formula, space group, system, measured, method, RPBE equilibrium volume [Å³ per atom], formation energy computed using the RPBE functional [eV atom⁻¹]
B2 NiAl, Pm-3m, compare: mixture, "volume 11.96 Å³/atom (diffraction), formation enthalpy -121 kJ/mol, or -0.629 eV/atom", RPBE, 12.40, -0.637
LiAl(CO3)2, R-3, compare: mixture, -, RPBE, 9.54, -1.776